DFT results

Ta5NbC2N in P1 was studied in r²SCAN, where its formation energy from the elements equals -0.8 eV/atom.
The (010) face of TaWSi4 in Cmmm (15.9-Å-thick slab) was studied in r²SCAN+SOC (remark: doubtful: it includes the strain energy of another functional's geometry), where its surface energy equals 2.3 J/m².
Within PBE0@PBE, the (001) face of KAgSiO3 in C2/c (7.5-Å-thick slab) is found to have an electron affinity (EA) of 2.1 eV.
The (110) surface of Pb2SeS in P4/mmm (6.1 Å film) was studied in PBEsol (remark: doubtful: it includes the strain energy of another functional's geometry), where its surface energy equals 0.2 J/m².
A sheet of Bi4Sb2Te4S5 was studied in HSEsol, where its calculated E_gap equals 1.0 eV.
Within PBE, Au substituting for Ag in AgIn in P-6m2 (1 in 18) is found to have a lattice parameter a of 3.275 Å, a unit cell dimension c of 4.626 Å, an average distance from the impurity site to the 12 nearest atoms of 3.146 Å and a ΔV_atom/V_atom of 0.754 %.
Within PBEsol+D3(BJ), a neutral In vacancy in CdInAlO4 in Cm ((11-20) biaxial strain ε = -1.6% (indexed on the ordered crystal's axes), 28 atoms per cell, elemental reference states) (remark: doubtful: it includes the strain energy of another functional's geometry) is found to have a ΔE_f of 9.2 eV.
The (010) face of Mg2CdZnO4 in Cm (6.7-Å-thick slab) was studied in HSE06, where its electron affinity (EA) equals 3.6 eV.
Sr2Pd3AuGe4 in C222 was studied in vdW-DF-cx (remark: doubtful: it includes the strain energy of another functional's geometry), where its formation energy referenced to the I4/mmm phases of SrPd2Ge2 and SrAu2Ge2 equals -2.160 meV atom⁻¹.
The (11-20) surface of CdMnTe2 in P-3m1 (4.1 Å film) was studied in LDA, where its highest spin magnetic moment among all atomic sites equals 4.208 Bohr magnetons.
Within r²SCAN+D3(BJ), a sheet of Ga2TeSe in P63mc (2 layers) (remark: doubtful) is found to have an electron affinity (EA) of 4.4 eV.
Within r²SCAN, a Rb-for-Ag substitution in silver chromium diselenide (AgCrSe2) in R3m (1 out of 7) is found to have an average distance from the impurity site to the 4 nearest atoms of 3.042 Å and a ΔV_atom/V_atom of 4.111 %.
Within PBE, rhombohedral chromium(III) chloride is found to have a highest spin magnetic moment among all atomic sites of 2.645 Bohr magnetons. Measurements on CrCl3 (R-3) find an ordered moment of 2.86 μB (for Cr, at 5.5 K, by neutron diffraction, on a single crystal).
Within PET-MAD-S 1.6 (machine-learned potential), NaGaTe2 in I4/mcm is found to have a Hill-averaged shear modulus G_H of 10.95 GPa, a VRH-averaged elastic modulus E of 28.72 GPa, an elastic stiffness constant C11 of 32.67 GPa, an elastic stiffness constant C12 of 27.16 GPa, an elastic stiffness constant C13 of 9.89 GPa and an elastic stiffness constant C33 of 73.39 GPa.
The (11-20) face of FeNiCu in P3m1 (3.7-Å-thick slab) was studied in PBEsol, where its surface energy equals 2.4 J/m².
Within PBEsol+D3, a neutral In vacancy (next to 1 As and 3 P) in In3P2As in P3m1 (pure-element reservoirs, 24-atom supercell) (remark: doubtful: it includes the strain energy of another functional's geometry) is found to have a ΔE_f of 3.8 eV.
Within LDA, a C-for-N substitution (site 2 of 2) in phenacite-type germanium nitride (dopant: C, 12.5%) (remark: doubtful) is found to have a total spin moment m_s of the cell of 0.115 Bohr magnetons and a highest spin magnetic moment among all atomic sites of 0.031 Bohr magnetons.
Within PBEsol, bct silicon in I4/mmm is found to have a bulk modulus B of 83 GPa. In the lab, Si (Fd-3m) shows a bulk modulus of 99 GPa (experimental reference value).
The (0001) face of 2H-silver (9.5-Å-thick slab) was studied in SevenNet-0 (machine-learned potential), where its surface energy equals 0.7 J/m². Experimentally, Ag (Fm-3m) has a mean surface energy of 1.14 J/m² (crystal-vapour).
In3AlP3Sb in Aem2 was studied in PET-MAD-S 1.6 (machine-learned potential), where its V/N equals 26 Å3/atom.
AuAgIn in R3m was studied in LDA, where its electronic DOS in a window of about ±0.2 eV centered on the Fermi energy equals 0.295 states/eV per atom and its average v_F equals 10.44 10⁵ m/s.
HfZrAl6 in I4mm was studied in PET-OMat-S (machine-learned potential), where its V/N equals 17 Å3/atom.
FeSb2 in Pnnm was studied in PBE, where its lattice parameter a equals 5.744 Å, its cell length b equals 6.510 Å, its unit cell dimension c equals 3.319 Å, its crystal density equals 8.010 g/cm3, its average nearest-neighbor distance equals 2.575 Å and its minimum distance between any two atoms equals 2.575 Å. Measurements on it find a = 5.825, b = 6.531, c = 3.195 Å (marcasite, X-ray diffraction, on the paper's own axes) and a density of 8.27 g/cm³ (seinajokite, marcasite type).
The (11-20) face of GaAl2P3 in P3m1 (7.7-Å-thick slab) was studied in HSE06@PBE, where its VBM depth below vacuum equals 6.1 eV.